Computed values

Task: estimate the PBEsol result for L12-ordered Fe3Pd.
Answer: volume per atom 12.3 Å³/atom
In the lab, it shows a volume of 13.91 Å³/atom (diffraction).

Task: estimate the PBEsol result for the (110) surface of CoFe (space group Pm-3m) (7.9 Å film).
Answer: surface energy σ 2.63 J m-2

Q: What does r2SCAN give for cubic SrHfO3 (space group Pm-3m)?
A: The calculated bandgap energy is 4.28 eV.
When it is measured, the band gap is 6.1 eV (cubic perovskite).

Q: What does r2SCAN give for Bi(Co) in delafossite CoO2Pt (1 in 7)?
A: The DOS within ~0.4 eV of EF is 0.303 states/eV per atom.

Task: estimate the HSE06@PBE result for the (11-20) surface of Tl3AsSe3 (space group R3m) (4.9 Å film).
Answer: calculated bandgap energy 2.39 eV
Experimentally, bulk Tl3AsSe3 (R3m) has a band gap of 1.3 eV.

Task: estimate the PBE result for the (100) surface of ZrTiGeSi3 (space group C2) (4.3 Å film).
Answer: DOS within ~0.2 eV of EF 0.524 states/eV per atom

Task: estimate the LDA result for Ba2MnO3 (space group C2/c) (remark: not the ground state; doubtful: it includes the strain energy of another functional's geometry).
Answer: enthalpy of formation -2.51 eV per atom

Task: estimate the PET-OMat-S (machine-learned potential) result for MoRe2Ti (space group Fm-3m).
Answer: volume per atom 15.3 Å³/atom

Task: estimate the PBE+D3(BJ) result for I8Pb3Sn (space group P-3m1).
Answer: CBM effective mass 0.32 m_e

Q: What does HSE06 give for M'-type O4TaY?
A: The calculated bandgap energy is 5.60 eV.
When O4TaY (P2/c) is measured, the optical gap is 5.1 eV (at an unstated temperature, from absorption and luminescence, on a powder).

Q: What does RPBE give for the (100) surface of Au (space group I4/mmm) (5.1 Å film) (remark: doubtful: it includes the strain energy of another functional's geometry)?
A: The surface energy σ is 0.64 J m-2.
Experiment gives Au (Fm-3m) a mean surface energy of 1.39 J/m² (at melting point).

Q: What does PBEsol give for B2MgS6Sr2 (space group C2/m)?
A: The minimum interatomic distance is 1.796 Å.

Task: estimate the r2SCAN result for a (10-10) slab of N6NbTa5 (space group P-62m) (4.5 Å film).
Answer: work function Φ 4.70 eV

Task: estimate the PBE result for a (010) slab of ordered Hf0.5Ti0.5Si2 (space group Amm2) (7.2 Å film).
Answer: mean nearest-neighbour distance 2.496 Å, separation of the film's two opposite outermost atomic planes 6.031 Å and minimum interatomic distance 2.368 Å

Q: What does PBE+D3(BJ) give for a sheet of ordered Sb2S1.5Te1.5 (space group Cm) (2 layers)?
A: The mean nearest-neighbour distance is 2.803 Å, the vertical distance between the top and bottom atoms is 16.96 Å and the mean interlayer spacing ⟨d⟩ is 9.701 Å.

Task: estimate the PBEsol result for a (010) slab of AlBNP (space group Cm) (6.1 Å film).
Answer: surface energy σ 0.81 J m-2